First-principles data

According to HSE06@PBE, monoclinic InGaAlP3 (Cm) (-0.75% (100) biaxial strain) has a calculated band gap of 2.14 eV.

At the DFT (PBE) level, tetragonal Ni4AgCuSn2 (P4/mmm) shows a density of states within about 0.2 eV of the Fermi level of 0.561 states/eV per atom.

According to PET-MAD-S 1.6 (machine-learned potential), monoclinic CoPt4Al7 (P2/m) (at 4 GPa) has a volume of 16.3 Å³/atom.

At the MACE-MPA-0 (machine-learned potential) level, monoclinic Fe2MnNi (P2/m) (remark: not the ground state) shows a volume of 11.4 Å³/atom.

According to MEAM (force field), hexagonal Ti7V (P-6m2) has a lowest optical phonon at the zone centre (negative if imaginary) of 52.45 cm⁻¹.

According to rev-vdW-DF2, monoclinic tungsten diphosphide (+0.8% strain applied along the [010] axis) has a density of states within about 0.2 eV of the Fermi level of 0.313 states/eV per atom, an energy relative to the unstrained cell of 0.817 meV/atom and a uniaxial stress, positive in tension of 2.087 GPa.

According to PBEsol0, Mg3ZnO4 (Cmmm) has a calculated band gap of 5.92 eV.

At the SevenNet-l3i5 (machine-learned potential) level, trigonal Au2AgIn (P3m1) shows a bulk modulus of 79 GPa.

At the DFT (PBE) level, monoclinic Y2GeSiO7 (C2/m) (C2/m ordering, 100% unlike pairs) (remark: doubtful: it includes the strain energy of another functional's geometry) shows an energy relative to the Cm order of 0.371 meV/atom.

At the DFT (r2SCAN) level, indium antimonide (InSb) (+1% strain applied along the [111] axis) shows a volume of 35.4 Å³/atom. In experiments on unstrained InSb (F-43m), the volume is 33.85 Å³/atom (diffraction).

At the DFT (r2SCAN) level, orthorhombic Pd3Au3Sn2 (Pmm2) shows a longest distance from Pd to its first shell of neighbours of 2.995 Å.

According to DFT (PBEsol), tetragonal Ba2PbWO6 (I4/m) has a mean electron effective mass of 0.66 m_e.

According to PET-OMAD-S (machine-learned potential), cubic Zr3Ni3Sb4 (I-43d) (at 7.5 GPa) has a lowest optical phonon at the zone centre (negative if imaginary) of 81.99 cm⁻¹.

At the DFT (PBEsol) level, monoclinic HfWO5 (Pm) shows a volume of 13.6 Å³/atom.

At the PBE+U level, GdCuPbSe3 (Pnma) shows a formation energy of -1.24 eV/atom.

According to DFT (PBEsol), CaCl2-type CaBr2 (Pnnm) (+1% uniaxial strain along [010]) has a hole mass (harmonic mean over directions) of 0.817 m_e, an energy relative to the unstrained cell of 0.146 meV/atom and a uniaxial stress, positive in tension of 0.161 GPa.